Calculated properties

ZrTiMn$_{2}$Co$_{2}$ (Imm2)
functional: DFT-PBEsol
magnetization M: 0.29 μB/atom

FePt$_{2}$Ni (P4/mmm), +1.5% biaxial (001) strain at constant perpendicular cell length
functional: rMS-RPBEl
magnetization M: 1.27 μB/atom

Pt$_{6}$FeIr (P$\bar{3}$m1), fixed Rh$_{6}$FeIr cell
functional: DFT (r2SCAN)
magnetization M: 0.69 μB/atom

Ir$_{3}$Co$_{4}$Rh (P4mm)
functional: DFT-PBEsol
magnetization M: 0.71 μB/atom

L10 CoPt, -1.5% (001) biaxial strain
functional: WC
magnetization M: 1.07 μB/atom
experiment: unstrained CoPt (P4/mmm): net moment 1.2 μB/atom

RhNi7 (Fm-3m), -2.4% biaxial strain in the (001) plane, other dimensions held
functional: DFT (LDA)
magnetization M: 0.49 μB/atom

MgCoPt2B (P4/mmm), on the lattice of MgCoNi2B
functional: SCAN
magnetization M: 0.19 μB/atom

V2Pt2Se5Te3 (P3m1), spins alternating (0001) planes
functional: r2SCAN+D3(BJ)
magnetization M: 0.00 μB/atom

WV3O8 (Cmmm), +2% biaxial strain in the (001) plane
functional: DFT-PBEsol
magnetization M: 0.35 μB/atom

Ru$_{6}$CoRh (Pm$\bar{3}$)
functional: DFT-PBEsol
remark: doubtful
magnetization M: 0.08 μB/atom

NpS (Fm-3m)
functional: OFR2
magnetization M: 1.89 μB/atom

Fe$_{2}$Co (P$\bar{3}$m1)
functional: WC
magnetization M: 2.26 μB/atom

GdCoAl$_{2}$ (Cmmm)
functional: DFT-PBEsol
magnetization M: 1.79 μB/atom

RbCuCrTe$_{2}$ (I$\bar{4}$m2)
functional: DFT (LDA)
magnetization M: 0.80 μB/atom

Ti$_{3}$MoRu$_{3}$Co (P4mm)
functional: DFT (r2SCAN)
magnetization M: 0.28 μB/atom

Ru$_{2}$FeAl (Fm$\bar{3}$m)
functional: PBEsol+SOC
remark: not the ground state
magnetization M: 0.75 μB/atom

ZnRhF$_{6}$ (P3)
functional: DFT-PBEsol
magnetization M: 0.12 μB/atom

FeCo$_{4}$In$_{5}$ (P4/mmm)
functional: DFT (r2SCAN)
magnetization M: 0.58 μB/atom

NiGeO$_{3}$ (R$\bar{3}$), R$\bar{3}$ site ordering, fraction of unlike pairs = 25%
functional: Hartree-Fock
magnetization M: 0.40 μB/atom

MgMnSe$_{2}$ (P$\bar{4}$m2), external pressure of 3 GPa
functional: DFT-PBEsol
magnetization M: 1.25 μB/atom

C$_{6}$H$_{14}$Cl$_{4}$CoSb$_{2}$ (P2$_{1}$/c)
functional: r2SCAN+rVV10
magnetization M: 0.11 μB/atom

Pt3PdCo4 (P4mm)
functional: hybrid DFT (HSE06)
magnetization M: 1.22 μB/atom

Co3Pt2Cu (C2/m), -0.75% biaxial strain in the (001) plane
functional: DFT (r2SCAN)
magnetization M: 1.05 μB/atom

VNb2Cr2N5 (Imm2)
functional: DFT-PBEsol
magnetization M: 0.46 μB/atom

TiHf2VO8 (C222), +2% biaxial strain in the (100) plane, other dimensions held
functional: OFR2
magnetization M: 0.08 μB/atom

CuP$_{2}$MoSe$_{6}$ (C2/c)
functional: optPBE-vdW
magnetization M: 0.30 μB/atom

Co3Ag2Cu2 (C2/m)
functional: hybrid DFT (HSE06)
magnetization M: 0.88 μB/atom

Co$_{2}$NiAg$_{3}$ (P3m1)
functional: OFR2
magnetization M: 0.70 μB/atom

H$_{4}$MnO$_{2}$Cl$_{2}$ (C2/m)
functional: mBJ
remark: not the ground state
magnetization M: 0.56 μB/atom

MnFe$_{3}$PtNi$_{3}$ (Imm2), -1% (001) biaxial strain
functional: DFT-PBEsol
magnetization M: 1.49 μB/atom

VAu$_{2}$ (Cmcm), uniaxial strain ∥ [100]: -1.5%
functional: BEEF-vdW
magnetization M: 0.00 μB/atom

BiCrO3 (R3c)
functional: PBEsol+SOC
remark: not the ground state
magnetization M: 0.60 μB/atom
experiment: BiCrO3 (C2/c): saturation moment per atom 0.01 μB (in a saturating field, approximate weak net moment of antiferromagnet, below 120 K)